| crystal | space group | system | method | remark | result | experiment |
|---|---|---|---|---|---|---|
| AgMg | Pm-3m | - | MACE-MPA-0 (machine-learned potential) | - | average volume per atom 18.5 Å³/atom | volume 16.85 Å³/atom (diffraction) |
| AgTa2Sb3 | P-4m2 | - | PET-OMat-S (machine-learned potential) | without LO-TO splitting | top zone-centre optical mode 197 cm^-1 | - |
| SnCdO2 | P21/m | on the lattice of SnZnO2 | DFT (LDA) | doubtful: the gap is so narrow that the bands may be crossed or inverted | theoretical band gap E_g 0.06 eV | - |
| ordered BaZr0.5Ti0.5Se3 | P-3m1 | cell parameters taken from Ba2ZrTiS6 | DFT (PBEsol) | - | mean nearest-neighbour distance 2.697 Å; Se-site bond length averaged over the 2 nearest neighbours 2.564 Å | - |
| Cr23B2C4 | Imm2 | - | DFT (PBE) | - | length of lattice vector a 7.470 Å; b 10.63 Å; cell parameter along the c axis 7.476 Å | - |
| CdAl2SiO6 | P-3m1 | - | rSCAN | doubtful: it includes the strain energy of another functional's geometry | ΔE_f -2.47 eV atom⁻¹ | - |
| RbMnTe2 | I-4m2 | +1% (100) biaxial strain | DFT (PBE) | - | net magnetization 1.00 μ_B/atom | - |
| cubic tantalum monocarbide | - | - | revPBE | - | Fermi-level density of states 0.331 states/eV per atom; mean Fermi speed 9.469 10⁵ m/s | - |